## B5P3AsSb (space group R3m), +1.8% shear deformation between [1-100] and [0001]
r2SCAN meta-GGA results
remark: without LO-TO splitting
highest Γ-point phonon frequency: 809 cm-1

## InAl3Sb4 (space group I-42m), +2% (100) biaxial strain, out-of-plane dimension fixed
GGA-PBEsol results
remark: without LO-TO splitting
highest Γ-point phonon frequency: 308 cm-1

## Ba2FeAuN (space group P4/mmm)
SevenNet-0 (machine-learned potential) results
remark: without LO-TO splitting
highest Γ-point phonon frequency: 651 cm-1

## iodine dioxide fluoride (IO2F) (space group Cc), under biaxial strain of +2% in the (010) plane
PBEsol+D3(BJ) results
remark: doubtful: this method may have relaxed the cell to another structure than the given one; without LO-TO splitting
highest Γ-point phonon frequency: 777 cm-1

## PoSe2 (space group C2/m)
optB86b-vdW results
remark: doubtful: it relaxed to a cell whose proportions differ from the given one's by over 8%; without LO-TO splitting
highest Γ-point phonon frequency: 157 cm-1

## zinc orthogermanate (Zn2GeO4) (space group I-42m), keeping the Zn2SiO4 lattice
GGA-PBEsol results
remark: without LO-TO splitting
highest Γ-point phonon frequency: 748 cm-1
measured: unstrained Zn2GeO4 (R-3): highest zone-centre phonon 802 cm⁻¹ (micro-Raman)

## A15 Ta3Au (space group Pm-3n), under biaxial strain of -1% in the (001) plane
HSE06 hybrid DFT results
remark: without LO-TO splitting
highest Γ-point phonon frequency: 255 cm-1

## HfPtAg (space group I4mm)
r2SCAN meta-GGA results
remark: without LO-TO splitting
highest Γ-point phonon frequency: 185 cm-1

## TaRh2In (space group Fm-3m)
HSE06 hybrid DFT results
remark: without LO-TO splitting
highest Γ-point phonon frequency: 186 cm-1

## RbLaSeTe (space group R3m)
GGA-PBEsol results
remark: without LO-TO splitting
highest Γ-point phonon frequency: 153 cm-1

## MoSi2-type Au2Al (space group I4/mmm), under biaxial strain of -1% in the (001) plane
MACE-MPA-0 (machine-learned potential) results
remark: without LO-TO splitting
highest Γ-point phonon frequency: 180 cm-1

## BiPS2I2 (space group Pm)
rVV10 results
remark: without LO-TO splitting
highest Γ-point phonon frequency: 394 cm-1